First-principles data

Q: What does GFN1-xTB (tight binding) give for 3C-SiC?
A: The energy difference ΔE with respect to the wurtzite phase is -40.90 meV per atom.

Task: estimate the PET-OMat-S (machine-learned potential) result for Co3Pd4Ni3 (Cm) (-2.4% uniaxial deformation along [100]).
Answer: E_strain 2.341 meV per atom and uniaxial stress (tension positive) -2.290 GPa

In experiments on unstrained HfO2 (monoclinic, P21/c), the smallest direct gap is 5.61 eV (powder, 300 K, diffuse reflectance).
Task: estimate the PBE result for monoclinic HfO2 (P21/c) (+2% biaxial strain in the (001) plane, other dimensions held).
Answer: calculated Eg^dir 4.063 eV

In the lab, unstrained La2Ti2O7 (monoclinic perovskite, P21) shows a band gap of 3.8 eV.
Task: estimate the PBE result for orthorhombic La2Ti2O7 (Cmc21) (shear strain of +3% between the [001] and [100] directions).
Answer: calculated Eg^dir 3.087 eV